DFT results

| crystal | symmetry | system | theory | remark | result | experiment |
|---|---|---|---|---|---|---|
| BiSbSe3 | R3m | sheet, 2 layers thick | DFT-HSE06 | doubtful | EA 4.97 eV | - |
| ordered CdS0.5Se0.5(1 1 0) surface | P4/mmm | film thickness 5.5 Å | DFT (LDA) | - | surface energy 0.38 J/m^2 | - |
| CaZn2Sb2 (calcium zinc antimonide) | P-3m1 | Bi-for-Ca substitution, 1 out of 6 | DFT-PBE | - | average DOS within approximately ±0.4 eV of the Fermi level 0.156 states/eV per atom | - |
| diamond cubic Si(0 0 1) surface | - | H-terminated 8.2 Å slab | HSE06@PBE | - | EA 3.35 eV | - |
| CrB-type ZrSi(0 1 0) surface | - | film thickness 9.9 Å | PET-MAD-S 1.6 (machine-learned potential) | - | surface energy 2.02 J/m^2 | - |
| InGaAlN3 (indium gallium aluminum nitride) | P3m1 | Ge-for-Ga substitution (site 2 of 2), 25% Ge doping | DFT-PBEsol | - | computed energy gap between occupied and unoccupied states 0.000 eV | - |
| HfZrPbSiO8 | I-4m2 | - | DFT-PBEsol | - | conduction-band effective mass 0.68 m_0 | - |
| ordered Na0.5Li1.5CO3 | C2/m | - | DFT-PBEsol | doubtful | harmonic mean of the directional hole effective masses 3.747 m_0 | - |
| zinc-blende AlP(1 1 0) surface | F-43m | film thickness 13.6 Å | DFT-PBE | - | EA 4.62 eV | - |
| 3C-SiC(1 1 0) surface | - | H-terminated 9.3 Å slab | HSE06@PBE | - | computed energy band gap 2.97 eV | bulk SiC (3C, F-43m): band gap = 2.36 eV (298 K) |
| Na3PSe4(1 0 0) surface | P-421c | film thickness 18.4 Å | DFT-PBE | - | surface energy 0.21 J/m^2 | - |
| Ni-Cu-Al compound NiCu2Al | F-43m | - | DFT-PBE | doubtful: it includes the strain energy of another functional's geometry | formation energy -0.26 eV per atom | - |
| ZrO2 (zirconium oxide) | - | (100) film, film thickness ~9 Å | DFT (LDA) | - | EA 2.49 eV | - |
| B20 NiSi | P213 | (001) surface, 8.9 Å film | r²SCAN+rVV10 | - | work function 4.87 eV | NiSi (Pnma): work function = 4.82 eV |
| KNa2AsO4 | I-42m | (100) surface, 14.3 Å film | r²SCAN+D3(BJ)-ATM | - | EA 2.65 eV | - |
| Zr4CN3 | C2/m | (010) surface, 4.9 Å film | DFT-PBE | - | average DOS within approximately ±0.2 eV of the Fermi level 0.433 states/eV per atom | - |
| KLuF4 (potassium lutetium fluoride) | R-3m | (11-20) facet, film thickness 3.9 Å | DFT-PBE | - | computed energy band gap 5.96 eV | - |
| wurtzite AlN | P63mc | - | DFT-PBE | - | cell volume per atom 10.6 Å3/atom | volume = 10.43 Å³/atom (diffraction) |
| TaNbN2 | P-6m2 | (11-20) surface, 5.9 Å film | DFT-PBEsol | doubtful: it includes the strain energy of another functional's geometry | surface energy 3.39 J/m^2 | - |
| CsRbAgSbCl6 | F-43m | Zn-for-Sb substitution, 1 out of 4 | DFT-r2SCAN | doubtful: the cell's symmetry or starting geometry may have kept it from a lower structure | mean dopant-site bond length (CN = 6) 2.500 Å | - |
| TiTa2AlC2 | P3m1 | - | WC | - | average DOS within approximately ±0.4 eV of the Fermi level 0.334 states/eV per atom | - |
| ordered Hf0.5Zr0.5Si | - | (001) film, ca. 12 Å thick, in the ordered crystal's own setting, outermost Zr sites occupied by Ti | DFT-PBE | - | average DOS within approximately ±0.2 eV of the Fermi level 0.600 states/eV per atom | - |
| GeIn2Te4 | - | neutral In-site vacancy in a sheet, 28-atom supercell | DFT-PBEsol | - | average DOS within approximately ±0.4 eV of the Fermi level 0.397 states/eV per atom | - |
| gamma-Ni | - | - | DFT-PBE | - | total magnetic moment per atom 0.63 μ_B/atom | saturation moment per atom = 0.604 μB (fcc) |
| tetragonal perovskite SrHfO3 | - | - | DFT-PBEsol | - | cell volume per atom 13.4 Å3/atom | - |
| Ruddlesden-Popper Ba2SnO4(0 0 1) surface | I4/mmm | film thickness 6.6 Å | HSE06@PBE | - | computed smallest direct gap 3.945 eV | - |
| Y-Al-In compound YAlIn2 | P4/mmm | - | DFT-PBE | - | average DOS within approximately ±0.4 eV of the Fermi level 0.416 states/eV per atom; shear modulus (VRH average) 31.43 GPa; E_Hill 80.01 GPa; energy relative to the composition-weighted average of YAl3 and YIn3 in their Pm-3m forms 46.09 meV per atom; Voigt-Reuss-Hill Poisson ratio ν_VRH 0.273; speed of sound (longitudinal, polycrystalline) 4.038 km/s | - |
| wurtzite CuCl(10-10) surface | P63mc | film thickness 13.2 Å | DFT-r2SCAN | doubtful: the cells may differ in a second way, such as a distortion that only some of them made, so their differences needn't come from the stated change | surface energy -0.04 J/m^2 | - |
| MnSeO3(1 0 0) surface | Pnma | film thickness 6.0 Å | DFT (LDA) | not the ground state; doubtful: it includes the strain energy of another functional's geometry | surface energy 0.67 J/m^2 | - |
| ordered Cd0.8Hg0.2Te | Imm2 | - | rSCAN | - | computed energy band gap 0.73 eV | Cd0.8Hg0.2Te (alloy, F-43m): band gap = 1.05 eV (300 K, optical transmission) |
| TiSiO4(1 0 0) surface | Cmmm | film thickness 6.3 Å | DFT (LDA) | - | ionization energy 8.14 eV | - |
| RbInTe2 | I4/mcm | (101) surface, 11.3 Å film | DFT (LDA) | - | computed smallest direct gap 1.432 eV | - |